DFT results

β-indium monoselenide [No. 194], +1.12% shear strain between [11-20] and [1-100]
functional: HSE06+D3
calculated minimum vertical band gap: 1.268 eV
E(ε) − E(0): 0.275 meV per atom
shear stress τ: 0.261 GPa
observed: unstrained InSe (P63/mmc): band gap = 1.27 eV (300 K, optical absorption)

tetragonal CdS3Sn2 [No. 139], I4mm order
functional: r²SCAN
cell length a: 4.075 angstrom
cell length c: 17.17 angstrom
crystal density: 5.195 g/cc
mean nearest-neighbour (NN) spacing: 2.645 angstrom